DFT results

MACE-MPA-0 (machine-learned potential) gives MoB-type WB (-1.6% isotropic strain within the (001) plane) a strain energy E_s of 11.18 meV atom⁻¹ and a direction-averaged in-plane stress σ_ip (positive for tension) of -10.61 GPa.
PET-MAD-S 1.6 (machine-learned potential) predicts that the zirconium nitride ZrN (P63/mmc) (-1.5% isotropic strain within the (0001) plane) has a strain energy E_s of 9.410 meV atom⁻¹ and a direction-averaged in-plane stress σ_ip (positive for tension) of -8.563 GPa.
SevenNet-0 (machine-learned potential) predicts that intermetallic Mn2FePd9 (P4/mmm) has a bulk modulus K of 106 GPa.
GGA-PBE predicts that Ga2NP (P3m1) has a volume of 16.1 Å³/atom.
optB88-vdW gives L12 MnPt3 (ferromagnetic order) a density of electronic states g(E) within roughly 0.4 eV on either side of the Fermi level of 0.822 states/eV per atom, a spin polarization near E_F of 27.94 % and a maximum spin magnetic moment on a single atom of 3.744 μB. As measured, MnPt3 (Pm-3m) has an ordered moment of 3.6 μB (for Mn, 77 K, neutron diffraction with magnetization).
RPBE predicts that the hafnium titanium tungsten nitride HfTi2W3N6 (P3m1) has a ΔE_f of -0.64 eV per atom.
PBE+U gives the lithium gadolinium chloride Li3GdCl6 (C2/c) a net magnetic moment μ of 0.70 μ_B/atom.
LDA predicts that intermetallic PtPdNi2 (Cm) (ferromagnetic order) has a volume of 12.3 Å³/atom.
PET-OMat-S+D3(BJ) (machine-learned potential) gives the magnesium calcium mercury oxide Mg2CaHgO4 (R3m) a volume of 11.7 Å³/atom.
rev-vdW-DF2 gives intermetallic TaW2 (Fmmm) a volume of 16.4 Å³/atom.
r²SCAN predicts that CsGeI2Br (Pmmm) (+2% isotropic strain within the (001) plane) has a lowest optical phonon frequency at Γ (imaginary shown as negative) of -133.3 1/cm.
AM05 predicts that MAB phase Mo2AlB2 has a calculated energy band gap of 0.00 eV.
GGA-PBEsol predicts that LiAlPCl (P63mc) has a ΔE_f of -0.24 eV per atom.
PBE+D2 predicts that BN (P-6m2) has a lowest optical phonon frequency at Γ (imaginary shown as negative) of 71.88 1/cm.
PET-OMat-S (machine-learned potential) gives the titanium nickel cobalt silicide TiNiCo2Si2 (P21/c) (sheared by +3.6% between the [100] and [010] axes) a strain energy E_s of 4.330 meV atom⁻¹ and a tangential stress of 3.173 GPa.
BLYP predicts that TlBPAs (R3m) (lattice parameters set to InBPAs values) has a DOS at the Fermi level of 0.100 states/eV per atom.
PET-OMAD-S (machine-learned potential) predicts that ordered In2S2.5Se0.5 (C2) (remark: without LO-TO splitting) has an ω_max(Γ) of 327 1/cm.
PBE0@PBE predicts that a 2D slab of yttrium chloride YCl3 (lattice parameters set to InCl3 values) has a calculated energy band gap of 6.91 eV.
GGA-PBEsol gives ordered Zr0.5Hf0.5C (P4/mmm) a calculated energy band gap of 0.00 eV.
GGA-PBE gives the molybdenum tantalum vanadium oxide MoTa2VO8 (Cm) a calculated energy band gap of 0.00 eV.
RPBE gives a 2D slab of Ga3P2N an E_vac − E_CBM of 4.09 eV.
GGA-PBE gives G-phase Hf6Ni16Si7 a cell parameter a of 11.40 Å. Experimentally, Hf6Ni16Si7 (Fm-3m) has a = 11.39 Å (Th6Mn23 type (G phase)).
r²SCAN predicts that AuTlSe2 (I-4m2) (+0.5% biaxial strain in the (001) plane) has a lattice strain Δd/d_0 of the (001) planes of -0.639 %.
GGA-PBEsol predicts that 2H-CaGe2 (under biaxial strain of +3% in the (0001) plane, other dimensions fixed) has an avg. NN distance r_NN of 2.740 Å, a minimum distance from Ge to its nearest neighbors of 2.602 Å and a longest Ge bond length in the first coordination shell of 2.602 Å.
GGA-PBE predicts that CaMnBi2 (P4/nmm) (+3% shear strain between [110] and [001]) (remark: not the ground state) has a density of electronic states g(E) within roughly 0.2 eV on either side of the Fermi level of 0.647 states/eV per atom, a spin polarization near E_F of -13.57 %, a maximum spin magnetic moment on a single atom of 3.539 μB, a strain energy E_s of 1.155 meV atom⁻¹ and a tangential stress of 0.496 GPa. When unstrained CaMnBi2 (P4/nmm) is measured, the ordered moment is 3.73 μB (for Mn, 10 K, neutron powder diffraction).
PBE+D3(BJ) predicts that intermetallic In5GaBi6 (P-4m2) (remark: doubtful: it includes the strain energy of another functional's geometry) has a ΔE_f of -0.01 eV per atom.
GGA-PBEsol predicts that the gallium arsenide GaAs (P63/mmc) has a D_calc of 6.323 g/cm^3, an avg. NN distance r_NN of 2.669 Å, a cell parameter a of 3.713 Å, a unit cell dimension c of 6.362 Å and a minimum nearest-neighbour distance for Ga of 2.669 Å. In experiments on GaAs (cubic, F-43m), the density is 5.32 g/cm³ (298 K).
r²SCAN predicts that the palladium iridium platinum germanide Pd3IrPt2Ge3 (Pm) (+3% isotropic strain within the (010) plane) has a longest Pd bond length in the first coordination shell of 3.235 Å and a lattice strain Δd/d_0 of the (010) planes of -4.952 %.
optB88-vdW gives CsCl-type TaRu a density of electronic states g(E) within roughly 0.2 eV on either side of the Fermi level of 1.537 states/eV per atom.
HSE predicts that TiSi3O8 (C2) (lattice parameters set to GeSi3O8 values) has a calculated energy band gap of 6.21 eV.
GW (G0W0@PBE) gives MgTiO3 (P4mm) (on the lattice of MgHfO3) a calculated energy band gap of 4.37 eV. Measurements on unstrained MgTiO3 (R-3) find a band gap of 3.7 eV (298 K).
r2SCAN+rVV10 predicts that the hafnium titanium molybdenum silicide Hf2TiMoSi4 (Pm) (+2% isotropic strain within the (001) plane) has a density of electronic states g(E) within roughly 0.2 eV on either side of the Fermi level of 0.516 states/eV per atom.